First-principles data

Within PBEsol, a neutral missing Si atom (v(Si)) (site 5 of 6) in Ge4Si3 (Cm, #8) (42-atom cell) is found to have a mean outward shift of the defect site's first shell of neighbours of -0.460 Å and a largest shift of a host atom of 0.951 Å. Within PBEsol, a neutral Ta vacancy in TaSnS2 (P63/mmc) (32-atom cell) is found to have a mean outward shift of the defect site's first shell of neighbours of -0.025 Å and a largest shift of a host atom of 0.116 Å. Within PBEsol, ordered Sc0.5Al0.25In0.25N (P2/m, #10) is found to have a volume of 10.9 Å³ per atom. A 2D sheet of ordered CrSiTe2.5S0.5 was studied in rSCAN (remark: doubtful), where its electron affinity equals 4.72 eV. The (11-20) face of AlYScN3 (P3m1, #156) (6.3 Å film) was studied in PBE, where its electron affinity equals 1.92 eV. Within LDA, a 2D sheet of ordered GeS0.5Se0.5 (P21/m, #11) (1 layer) is found to have an electron affinity of 3.70 eV. Within PBEsol, the (001) surface of CrB-type CaSi (Cmcm) (5.8 Å film) is found to have a work function of 3.53 eV. A neutral Se-on-Nb antisite defect (Se(Nb)) in MoNbSe4 (P-6m2, #187) (24-atom cell, from the pure elements) was studied in SevenNet-l3i5 (machine-learned potential) (remark: doubtful: it includes the strain energy of another functional's geometry), where its formation energy equals 4.26 eV. The (010) face of Ta3CN2 (Amm2, #38) (4.6 Å film) was studied in PBE, where its work function equals 4.31 eV. Within PBE, the (100) face of ordered InP0.5As0.5 (Pmn21, #31) (4.3 Å film) is found to have an ionization potential of 5.25 eV. Within PBE, the (100) face of NaLuSSe (I41md, #109) (11.2 Å film) is found to have a surface energy of 0.31 J/m². P substituting for Te in CdHgSTe (Pmm2) (25% P) was studied in r2SCAN, where its calculated gap between filled and empty levels equals 0.000 eV. Within optB86b-vdW, the (010) face of TaTiSiGe (Cm, #8) (5.4 Å film) (remark: doubtful: it includes the strain energy of another functional's geometry) is found to have a surface energy of 1.97 J/m². The (11-20) surface of Cd5S3SeTe (R3m) (4.2 Å film) was studied in PBEsol, where its ionization potential equals 5.75 eV. BeAu (P213, #198) was studied in PBE (remark: doubtful: it includes the strain energy of another functional's geometry), where its formation energy equals -0.12 eV per atom. A 2D sheet of Rh3IrAs4I4 was studied in LDA (remark: doubtful), where its density of states within about 0.4 eV of the Fermi level equals 0.594 states/eV per atom. Within PBEsol, the (001) face of NbYO4 (P2/c, #13) (10.5 Å film) is found to have a mean distance to the nearest neighbour of 1.941 Å, a distance between the film's outermost nuclei of 9.873 Å and a shortest distance between two atoms of 1.831 Å. The (100) face of NiPdSi2 (Pmn21, #31) (8.5 Å film) was studied in PBE, where its work function equals 4.56 eV. As at the S position (As(S)) in ordered Zr0.5Hf0.5SSe (P-3m1, #164) (1 in 8) was studied in LDA (remark: doubtful), where its net spin moment of the cell equals 0.070 μB and its largest spin moment on one atom equals 0.010 μB. The (100) face of B-type Y2O3 (18.2 Å film) was studied in r2SCAN (remark: doubtful: it includes the strain energy of another functional's geometry), where its surface energy equals 1.30 J/m². As measured, Y2O3 (monoclinic, C2/m) has a mean surface energy of 2.78 J/m² (surface enthalpy). Within MACE-MPA-0+D3(BJ) (machine-learned potential), ordered In0.5Ga0.1Al0.4P (Pm, #6) is found to have a formation energy of -0.33 eV per atom. Within r2SCAN, AuK3Si3Ge (Pmn21, #31) is found to have a calculated band gap of 1.00 eV. Within PBEsol, the (010) surface of Rb4PdPtC4 (C2/m) (8.0 Å film) is found to have an ionization potential of 2.59 eV. A neutral vacancy (v(Nb)) in Nb (Im-3m, #229) (32-atom cell, from the pure elements) was studied in PET-MAD-S 1.6 (machine-learned potential), where its formation energy equals 2.63 eV. As measured, Nb (bcc, Im-3m) has a vacancy formation energy of 2.65 eV. A 2D sheet of ordered W0.5Mo0.5S2 was studied in PBEsol, where its electron affinity equals 5.62 eV. Within PBEsol, FeSbS (P21/c, #14) is found to have a volume of 16.0 Å³ per atom. Experimentally, FeSbS (P21/c) has a volume of 16.59 Å³/atom (diffraction). A neutral O vacancy (next to 4 Ge) in SnGeO2 (P4/nmm) (32-atom cell, from the pure elements) was studied in r2SCAN+rVV10, where its formation energy equals 4.41 eV. Within PBEsol, Ga2AlBN2As2 (Pm) is found to have a density of 5.055 g/cm³, a mean distance to the nearest neighbour of 1.888 Å, a mean distance from Al to its nearest neighbour of 1.863 Å and a mean distance from B to its nearest neighbour of 1.562 Å. Within PBE, Ni6FeMn (P4/mmm, #123) (under -2% of biaxial strain in the (001) plane) is found to have a density of states within about 0.4 eV of the Fermi level of 0.817 states/eV per atom, a spin polarisation near the Fermi level of -19.18 % and a largest spin moment on one atom of 3.114 μB. Within PBEsol, a neutral missing Si atom (v(Si)) (site 5 of 7) in GeSi11 (Pmm2, #25) (24-atom cell, Ge-rich) is found to have a formation energy of 3.14 eV. Within PBE, the (101) face of CuAl2-type NiTa2 (I4/mcm, #140) (5.8 Å film) is found to have a work function of 4.16 eV. A 2D sheet of ordered W0.5Mo0.5SSe (Cm, #8) (2 layers) was studied in r2SCAN+D3(BJ), where its ionization potential equals 5.37 eV.